Simulation summary

formula; space group; system; functional; remark; calculated bandgap [eV]; experiment
orthorhombic CN2OS2; P212121; at 4 gigapascals; HSE06+D3(BJ); -; 3.1; -
orthorhombic RhGaS; Pmn21; uniaxial strain ∥ [010]: -1%; GGA-PBEsol; -; 0.3; -
orthorhombic InPO4; C2221; -; N12; doubtful: it relaxed to a cell whose proportions differ from the given one's by over 8%; 3.7; InPO4 (orthorhombic, Cmcm): band gap = 4.5 eV
orthorhombic InGaAlAs3; C2221; -; mTASK; -; 1.8; -
InGaS2; R3m; on the lattice of InGaSe2; HSE06+D3(BJ); -; 1.5; -
tetragonal NaIn3P2Te2; P-4m2; -; HSE; -; 1.1; -
tetragonal Hf3Ir2Cu; P4/mmm; -; MS-PBEl; -; 0.0; -
TaIrGe; F-43m; +0.8% biaxial strain in the (110) plane; DD-PBE0; -; 1.2; unstrained TaIrGe (cubic half-Heusler (LiAlSi-type), F-43m): band gap = 1.64 eV (ceramic, 300 K, UV-vis diffuse reflectance)